Computed values

With r2SCAN, we obtain for CuPdO2 [Pmmm] an energy of formation of -0.67 eV/atom.
With r2SCAN, we obtain for Ta2NbRe2 [I4/mmm] an energy of formation of -0.40 eV/atom.
Calculations on Hf2Ir5AlB2 [P4/mbm] with PBEsol yield an energy of formation of -0.85 eV/atom.
With r2SCAN, we obtain for Ir2FeSn [P4/mmm] an energy of formation of -0.03 eV/atom.
With r2SCAN+rVV10, we obtain for Cs2MgSnTe4 [I-42m] an energy of formation of -0.95 eV/atom.
With HSE06, we obtain for PtS2 [Fd-3m] an energy of formation of -0.44 eV/atom. As measured, PtS2 (P-3m1) has a formation enthalpy of -108.8 kJ/mol.
With r2SCAN+rVV10, we obtain for LiTlSe [P3m1] an energy of formation of -0.81 eV/atom.
Calculations on SiF [P-3m1] with r2SCAN+rVV10 yield an energy of formation of -1.79 eV/atom.
With HSE06, we obtain for Al2Ge3As4 [P-3m1] an energy of formation of -0.07 eV/atom.
Calculations on CoNi3Be5 [P3m1] with r2SCAN yield an energy of formation of -0.35 eV/atom.
With r2SCAN, we obtain for Zn3CrN4 [Pmn2_1] an energy of formation of -0.27 eV/atom.
Calculations on gallium β-alumina (GaAl11O17) with r2SCAN yield an energy of formation of -3.13 eV/atom.
With r2SCAN+rVV10, we obtain for HgTiO3 [R-3c] an energy of formation of -2.16 eV/atom.
With r2SCAN, we obtain for Mg3P8 [C2] an energy of formation of -0.43 eV/atom.
Calculations on monoclinic InSe with HSE06+D3 yield an energy of formation of -0.60 eV/atom. As measured, InSe (phase not stated) has a formation enthalpy of -28 kcal/mol (298 K).
Calculations on Cs4Mg3Cl10 [Cmce] with r2SCAN yield an energy of formation of -2.27 eV/atom.
With r2SCAN, we obtain for Y3InTe6 [I4_1/amd] an energy of formation of -1.34 eV/atom.
With r2SCAN, we obtain for CuBe2BS4 [I-42m] an energy of formation of -0.84 eV/atom.
Calculations on ZnSn2Cl6 [C2/c] with r2SCAN yield an energy of formation of -1.22 eV/atom.
Calculations on InGa5N6 [Pmn2_1] with HSE06 yield an energy of formation of -0.44 eV/atom.
Calculations on Ti4Nb4C5N3 [R-3m] with r2SCAN yield an energy of formation of -1.16 eV/atom.
With r2SCAN, we obtain for ErYSe2 [P4/mmm] an energy of formation of -1.98 eV/atom.
With HSEsol, we obtain for Cs2P4O11 [P21212] an energy of formation of -2.31 eV/atom.
Calculations on Y4Rh3PtBiTe3 [R3m] with r2SCAN+rVV10 yield an energy of formation of -1.19 eV/atom.
Calculations on GdBiFe2O6 [Pmc21] with r2SCAN yield an energy of formation of -2.11 eV/atom.
Calculations on HgTa3O7F3 [Amm2] with HSE06 yield an energy of formation of -2.63 eV/atom.
With r2SCAN, we obtain for PtPb [P63/mmc] an energy of formation of -0.31 eV/atom. Experiment gives PtPb (P63/mmc) a formation enthalpy of -69.39 kJ/mol, or -0.3596 eV/atom (high-temperature direct synthesis calorimetry).
Calculations on PaTcGe [Pnma] with PBEsol yield an energy of formation of -0.52 eV/atom.
Calculations on sulvanite Cu3NbTe4 with r2SCAN yield an energy of formation of -0.36 eV/atom.
Calculations on CaRe6Si4 [P-6m2] with r2SCAN yield an energy of formation of -0.16 eV/atom.
With r2SCAN, we obtain for MgTiF6 [R-3] an energy of formation of -3.77 eV/atom.
Calculations on Hf4Ta3Mo4Os [R3m] with r2SCAN yield an energy of formation of -0.21 eV/atom.